First-principles data

r2SCAN+rVV10 run on TaSb3O7 (P-1, triclinic), (110) face finished: specific surface energy = 0.45 J/m²
r2SCAN, for the best-conducting or the mean polarisation run on Y2MgS3 (P-3m1, trigonal) finished: energy ħω_pl of the lowest plasma resonance (highest-conductivity or mean polarisation) = 2.76 eV
r2SCAN run on Pt4Au5 (I4/mmm, tetragonal) finished: shear modulus = 36 GPa, E = 103 GPa
r2SCAN run on LaPtBr (P-3m1, trigonal) finished: average volume per atom = 30.6 Å3/atom
Boltzmann equation in PET-MAD, on a structure that the potential relaxed and DFT didn't, with Y's mass set to 138.9 run on LiYCl4 (I41/a), temperature: 300, mass of: Y, mass: 138.9 finished: mean phonon thermal conductivity at 300 K from ML-potential Boltzmann transport with mass substitution on one element = 1.33 W m⁻¹ K⁻¹, κL along the highest-κL direction with one element's mass modified (BTE, MLIP, 300 K) = 1.35 W m⁻¹ K⁻¹, smallest eigenvalue of κ_lat (MLIP, phonon BTE, T = 300 K, one element's mass altered) = 1.30 W m⁻¹ K⁻¹, lattice thermal conductivity anisotropy ratio κ_max/κ_min at 300 K (BTE, machine-learned potential, one element's mass changed) = 1.03, mean lattice thermal conductivity κl at 300 K from Boltzmann transport using an ML potential, with all elements monoisotopic and one assigned a different mass = 1.34 W m⁻¹ K⁻¹, mean relative phonon linewidth at 300 K (BTE, machine-learning potential, one element's mass changed) = 5.20 %
anisotropic Eliashberg theory in r2SCAN run on MoZn3 (I4/mmm, tetragonal), spin-orbit: if heavy finished: anisotropic Eliashberg Tc (r2SCAN, with any spin-orbit correction) = 0.7 K
DD-r2SCANH run on LiSiS2 (P2/m, monoclinic) finished: calculated band gap = 3.53 eV
r2SCAN run on stannite copper cadmium germanium sulfide finished: heat of formation = -0.52 eV/atom
r2SCAN run on Mn3Co4Ge (R-3m, rhombohedral), (0001) face finished: specific surface energy = 2.23 J/m²
r2SCAN run on Sr5Ti5O13 (P-1) finished: shear modulus = 78 GPa, E = 198 GPa
r2SCAN+rVV10 run on Ag2HgGeSeS3 (Pmn2_1, orthorhombic) finished: shear modulus = 13 GPa, E = 36 GPa
HSE06 run on ordered Mg0.125Cd0.875O (Fm-3m, cubic) finished: calculated band gap = 1.09 eV
r2SCAN run on MnFeGa (Pnma, orthorhombic) finished: crystal density = 7.57 g/cm^3, energy above the convex hull of competing phases = 13 meV/atom, cohesive energy = 3.74 eV/atom, total density of states (TDOS) at EF = 0.40 per eV per atom
G0W0 from HSE06 run on RuP3 (P-1, triclinic), start: HSE06 finished: min. Eg^dir (G0W0, HSE06 start) = 1.93 eV, minimum direct gap minus fundamental gap (G0W0 on HSE06) = 0.18 eV
r2SCAN run on Ba6O5 (C2/m, monoclinic) finished: shear modulus = 29 GPa, E = 73 GPa
ensemble Monte Carlo (on r2SCAN's valleys corrected by HSE06) run on double perovskite Sr2ZnMoO6 (I4/m, tetragonal) (remark: with imaginary phonons left out, with couplings borrowed from higher states) finished: v_drift (electrons, F = 300 kV/cm) = 0.35 10⁷ cm/s
r2SCANh run on Al4GeS7 (Pmn2_1, orthorhombic) finished: total magnetic moment per atom = 0.00 Bohr magnetons per atom
r2SCAN+U run on BaCr2O4 (Pmmn) finished: thermal-conductivity-weighted median phonon mean free path Λ50 at 300 K (Boltzmann transport, r2SCAN with Hubbard U) = 25.3 nm, four-phonon contribution to the total scattering rate of heat-carrying phonons at 300 K (BTE, r2SCAN+U) = 3.4 %
r2SCAN+rVV10 run on LaY2TaO7 (Cmcm) finished: incompressibility = 171 GPa
HSEsol run on MgB2O4 (C2/c) finished: average volume per atom = 7.7 Å3/atom
r2SCAN run on Li2PdO3 (C2/m, monoclinic) finished: crystal density = 5.18 g/cm^3, energy above the convex hull of competing phases = -82 meV/atom, cohesive energy = 4.07 eV/atom
r2SCAN run on Er3TlS (Pnma, orthorhombic), (102) face finished: specific surface energy = 1.08 J/m²
HSE06 with spin-orbit coupling run on Cu3NbSe2S2 (Cmm2, orthorhombic) finished: Rashba contribution to the spin texture at the valence band edge (HSE06) = 74 %
LDA run on Hf2CuGe4 (Cmcm), (111) surface finished: specific surface energy = 1.76 J/m²
isotropic Eliashberg theory in r2SCAN run on CaMg4Ag2 (P4_2/mnm, tetragonal) finished: superconducting transition temperature from isotropic Eliashberg theory = 0.0 K
r2SCAN run on tungsten diarsenide (WAs2) (C2/m, monoclinic) finished: bandwidth of hyperbolic dispersion = 0.00 eV, CIELAB chroma = 1, lightness index L* = 73.1, a* (redness/greenness) = 0.00, CIE 1976 colour parameter b* = 1, lowest plasma energy ħω_p over all polarisations = 2.24 eV
r2SCAN's bands fitted to HSE06's (with spin-orbit coupling) run on alpha-mercury(II) sulfide finished: signed HSE06+SOC energy gap of the underlying bands (negative = overlap) = 2.11 eV
r2SCAN run on BaBi2O6 (P-31m, trigonal), (10-11) face finished: specific surface energy = 0.71 J/m²
evGW0 run on BiRhO3 (Pnma, orthorhombic) finished: calculated band gap = 1.39 eV; vs experimental value: band gap 1.3 eV (powder, diffuse reflectance)
r2SCAN run on C3S (Ca3SiO5) (P6_3mc, hexagonal) finished: average volume per atom = 13.6 Å3/atom; vs experimental value: Ca3SiO5 (Cm): volume 13.36 Å³/atom (diffraction)
the Bethe-Salpeter equation (on r2SCAN's bands) run on Li3AlH6 (R-3) finished: BSE binding energy of the lowest singlet exciton = 0.771 eV, singlet–triplet exchange splitting of the lowest exciton = 227.6 meV, offset above S1 of the lowest singlet exciton that is not optically dark = 304 meV, energy offset ΔE of the lowest optically bright exciton from the lowest singlet state = 304 meV
r2SCAN run on calcium metagermanate (CaGeO3) (P-1, triclinic) finished: heat of formation = -2.50 eV/atom; vs experimental value: formation enthalpy -1285.3 kJ/mol (triclinic, 298 K)